Calculated properties

FeTe2O5Br (P21/c) by PBEsol → Fe spin moment 3.58 μB; vs lab value: ordered moment = 4.02 μB (single crystal, for Fe, amplitude of incommensurate modulated moment, combined 1.8 K and 5 K data, neutron diffraction)
LuMnO3 (P63cm) by r2SCAN+rVV10 → a 5.983 Å, unit-cell edge length c 11.373 Å; vs lab value: a = 6.038, c = 11.361 Å (293 K, diffraction)
α-BeH2 (Ibam, orthorhombic) by optB88-vdW → E_f -0.2 eV per atom; vs lab value: BeH2 (phase not stated): formation enthalpy = -19.05 kJ/mol, or -0.06581 eV/atom (298 K)
B32 LiIn by BEEF-vdW → E_f -0.2 eV per atom
CaFeSi2O6 (C2/c, monoclinic) by optB86b-vdW → bulk modulus B 122 GPa; vs lab value: bulk modulus = 120.4 GPa (Brillouin scattering)
spinel FeCr2S4 (Fd-3m) by revPBE → Fe spin moment 3.04 μB, Cr spin moment 2.62 μB; vs lab value: ordered moment = 3.69 μB (for Fe, at 4 K, by neutron diffraction, on a powder), ordered moment = 2.64 μB (cubic spinel, for Cr, 4 K, neutron powder diffraction)
V2CAs MAX phase by vdW-DF-cx → V spin moment 0.00 μB
antifluorite K2Te, after r2SCAN+rVV10 structural relaxation by DD-RSH-CAM with spin-orbit coupling → computed Eg 4.0 eV
MgS (F-43m, cubic), structure from r2SCAN relaxation by G0W0@PBE → computed Eg 5.2 eV
tetragonal Ni3P by r2SCAN+rVV10 → rigidity modulus μ of the isotropic aggregate 65.5 GPa, isotropic Young's modulus 179 GPa, Poisson's ratio (polycrystalline average) 0.369, elastic tensor component C11 295 GPa, elastic tensor component C12 201 GPa, elastic tensor component C13 189 GPa
BaCoF4 (Cmc2_1, orthorhombic) by revPBE+D3 → Co spin moment 2.51 μB; vs lab value: ordered moment = 3.4 μB (for Co, 4.7 K)
Na2Ga2GeS6 (Fdd2, orthorhombic) by PBEsol → E_f -0.8 eV per atom
La4FeSb2S10 (Pbcm, orthorhombic) by r2SCANh → computed Eg 1.6 eV; vs lab value: La4FeSb2S10 (phase not stated): optical gap = 1.0 eV
Ca12Al14O33 (I-4, tetragonal) by optB88-vdW → a 12.048 Å, unit-cell edge length c 11.945 Å
wurtz-stannite AgCd2GaS4 by HSEsol → E_f -0.7 eV per atom
Sb2O3 (Fd-3m, cubic) by RPBE (remark: it relaxed far from the starting structure) → cell volume per atom 28 Å^3/atom; vs lab value: volume = 17.10 Å³/atom (diffraction)